With rVV10, we obtain for C6 N4 [P21/c] a V/N of 14.9 A^3/atom.
With SevenNet-l3i5 (machine-learned potential), we obtain for Ir1 Nb5 [Cmmm] a V/N of 17.7 A^3/atom.
Calculations on Mg1 Ru2 Sc3 [P4/mmm] with DFT-HSE06 yield a V/N of 18.9 A^3/atom.
With DFT-HSE06, we obtain for As4 B2 Ga3 N1 [R3m] a V/N of 16.6 A^3/atom.
With DFT-PBEsol, we obtain for ordered Hf1.5Zr0.5Rh [P4mm] a V/N of 18.3 A^3/atom.
With DFT (LDA), we obtain for CsPt2Se3 [R-3m] a V/N of 26.9 A^3/atom.
With DFT-HSE06, we obtain for ordered CuIn0.5Al0.5Se1.5S0.5 [P1] a V/N of 22.5 A^3/atom.
Calculations on ordered In0.2Ga0.4Al0.4P [Imm2] with DFT-PBEsol yield a V/N of 21.2 A^3/atom.
Calculations on Rb2LaBiSe4 [P2/m] with r²SCAN+D3(BJ)-ATM yield a V/N of 32.8 A^3/atom.
Calculations on Sb1 Sr1 Ti1 [I4/mmm] with MACE-MPA-0 (machine-learned potential) yield a V/N of 27.6 A^3/atom.
With DFT-r2SCAN, we obtain for Fe1 O3 V1 [R3] (remark: doubtful) a V/N of 10.0 A^3/atom.
Calculations on AlB2-type TiB2 with SevenNet-l3i5 (machine-learned potential) yield a V/N of 8.6 A^3/atom. As measured, it has a volume of 8.55 Å³/atom (diffraction).
With DFT-r2SCAN, we obtain for β-WP2 (-1% biaxial strain parallel to (100)) a V/N of 14.6 A^3/atom. Experimentally, unstrained WP2 (Cmc21) has a volume of 14.64 Å³/atom (diffraction).
Calculations on L12 Pt3In (+0.8% biaxial strain parallel to (111)) with DFT-r2SCAN yield a V/N of 16.3 A^3/atom. Experimentally, unstrained Pt3In (Pm-3m) has a volume of 15.86 Å³/atom (diffraction).
With DFT-PBEsol, we obtain for Sn2Bi2Te4S [Cm] a V/N of 32.3 A^3/atom.
Calculations on RuO2 [P42/mnm] (+1.5% uniaxial strain along [100]) with HSE12s yield a V/N of 10.1 A^3/atom. As measured, unstrained RuO2 (P42/mnm) has a volume of 10.45 Å³/atom (diffraction).